crystal  space group  system  observed  method  result
ruthenium trioxide (RuO3)  P2_1/c, no. 14  -  -  HSE06+D3  heat of formation -0.43 eV/atom
Er2NiAs2  P6_3/mmc, no. 194  -  -  r²SCAN  mass density 9.06 g/cm³; energy above the convex hull of competing phases 30 meV/atom; DOS(E_F) 0.21 per eV per atom
potassium metavanadate (KVO3)  Pbcm, no. 57  -  band gap 3.1 eV (powder, 295 K, diffuse reflectance)  HSE  calculated E_g^dir 4.66 eV
Y2MoO5  Immm, no. 71  -  -  r²SCAN  mass density 5.76 g/cm³; energy above the convex hull of competing phases 273 meV/atom; cohesive energy per atom 6.51 eV/atom; DOS(E_F) 0.10 per eV per atom
IrZn2Sb  P-1  -  -  r²SCAN+rVV10  mass density 10.72 g/cm³; energy above the convex hull of competing phases 92 meV/atom; cohesive energy per atom 3.66 eV/atom; DOS(E_F) 0.23 per eV per atom
GaTaO2  P-6m2, no. 187  -  -  r²SCAN  heat of formation -2.01 eV/atom
Cs2CdSe3  Cc  start: HSE06  -  GW (G₀W₀@HSE06)  calculated E_g 3.37 eV
VWN3  Pmc2_1, no. 26  -  -  r²SCAN+rVV10  mass density 9.56 g/cm³; energy above the convex hull of competing phases 69 meV/atom; cohesive energy per atom 6.36 eV/atom; DOS(E_F) 0.02 per eV per atom
CaAg2VO4  P-1  -  -  r²SCAN+U  cell volume per atom 15.0 Å3/atom
C42H22O2N6S8  P-1, no. 2  -  -  rev-vdW-DF2  calculated E_g 0.46 eV
Na4SnTe4  P-42_1c, no. 114  -  -  r²SCAN  net magnetic moment μ 0.00 μB/atom
TaMnCo2(331)  Fm-3m, no. 225  -  -  r²SCAN  γ_surf 2.97 J/m²